DFT results

- Zr2Co in I4/mmm: N12 bulk modulus B0 126 GPa [experiment: Zr2Co (tetragonal CuAl2-type, I4/mcm): bulk modulus = 100 GPa (303 K, high-pressure synchrotron XRD)]
- ordered Cd0.5Zn0.5S in #186: Stillinger-Weber (force field) atomic volume 22.2 Å3/atom
- B2 AuMg in #221, (001) biaxial strain, ε∥ = +2.25%, ε⊥ = 0: SOGGA density of states within about 0.2 eV of the Fermi energy 0.288 states/eV per atom, mean Fermi speed 13.30 10⁵ m/s, ΔE vs. the undeformed cell 9.643 meV/atom, avg. in-plane stress (+ = tension) 3.911 GPa
- NbPbRh in #216: SevenNet-l3i5+D3(BJ) (machine-learned potential) bulk modulus B0 137 GPa
- CMo2N2Ta in #8: PBEsol atomic volume 10.2 Å3/atom
- CaCdO2 in #62: r2SCAN enthalpy of formation -2.15 eV/atom
- AgS4ScZr in #74: PET-OMAD-S (machine-learned potential) lowest zone-center optical phonon frequency (negative if imaginary) 65.50 1/cm, average κL at 300 K 2.443 W/(m·K), mean κ_lat of the monoisotopic crystal at T = 300 K 2.452 W/(m·K)
- F6SnZn in #149: r2SCAN enthalpy of formation -2.68 eV/atom
- B2CTe in #122: r2SCAN (remark: without LO-TO splitting) highest Γ-point phonon frequency 860 1/cm
- IrCoNi2Si2 in P4mm, on the lattice of IrPdNi2Si2: HSE06 (remark: doubtful: the run may have ended in a false, metastable or unconverged electronic or spin state) density of states within about 0.2 eV of the Fermi energy 0.206 states/eV per atom, degree of spin polarisation around EF -45.84 %
- ordered InP0.75Sb0.25 in #121: PBEsol elastic stiffness constant C33 84.08 GPa, elastic stiffness constant C44 37.81 GPa, Poisson's ratio (Hill) 0.293, empirically estimated Vickers hardness 4.315 GPa, polycrystalline longitudinal sound velocity 4.373 km/s, transverse acoustic velocity vT in polycrystalline form 2.365 km/s
- NbPdZn2 in #123: r2SCAN in-plane ρ0 × λ (⊥ c) 10.54 10⁻¹⁶ Ω m², ρλ figure of merit for c-axis transport 14.93 10⁻¹⁶ Ω m²
- AlV in #166: PBEsol density of states within about 0.2 eV of the Fermi energy 0.987 states/eV per atom, mean Fermi speed 3.103 10⁵ m/s, total-energy difference E − E_Cmmm 181.1 meV/atom
- orthorhombic Cu2GeSe3 in Imm2, -1% biaxial strain in the (010) plane: PBEsol (remark: without LO-TO splitting) highest Γ-point phonon frequency 265 1/cm
- tetragonal CHN in #107: HSE06+D3 computed Eg 8.33 eV
- Rh5Pd in P4/mmm: r2SCAN ρph(300 K) in the ab plane 8.008 μΩ-cm, phonon-limited electrical resistivity ρc at 300 K 9.835 μΩ-cm, electron-phonon mass enhancement parameter λ 0.444, average distance an electron travels between collisions at 300 K 5.479 nm